Computed values

Within DFT-PBE, KLiSiF6 (F-43m) is found to have a volume per atom of 13.0 Å^3/atom.
Within r²SCAN+rVV10, LaAcF6 (Pmma) is found to have a volume per atom of 14.3 Å^3/atom.
K3Mo2O2Cl8 (Fmmm) was studied in r²SCAN+U+rVV10, where its volume per atom equals 26.4 Å^3/atom.
KNaPd2S4 (C2/m) was studied in r²SCAN+rVV10, where its volume per atom equals 20.7 Å^3/atom.
K2SiO3 (C2/m) was studied in r²SCAN+rVV10, where its volume per atom equals 16.8 Å^3/atom. When K2SiO3 (P21/c) is measured, the volume is 16.80 Å³/atom (diffraction).
GeCl4 (I-43m) was studied in r²SCAN+D4, where its volume per atom equals 34.5 Å^3/atom. In experiments on GeCl4 (P21/c), the volume is 29.76 Å³/atom (193 K, diffraction).
NaGdPt6B2 (P6/mmm) was studied in DFT-r2SCAN, where its volume per atom equals 15.2 Å^3/atom.
ν-EuBO3 was studied in DFT-r2SCAN, where its volume per atom equals 11.8 Å^3/atom. In experiments on it, the volume is 11.64 Å³/atom (diffraction).
Within r²SCAN+rVV10, CuTeCl (Pm) is found to have a volume per atom of 24.3 Å^3/atom.
Within DFT-r2SCAN, Sr3SnRuO7 (I4mm) is found to have a volume per atom of 13.7 Å^3/atom.
Within DFT-HSE06, CaZrSe2 (P63/mmc) is found to have a volume per atom of 22.4 Å^3/atom.
1T-LiVS2 was studied in DFT-PBE, where its volume per atom equals 15.5 Å^3/atom. As measured, LiVS2 (P-3m1) has a volume of 15.19 Å³/atom (diffraction).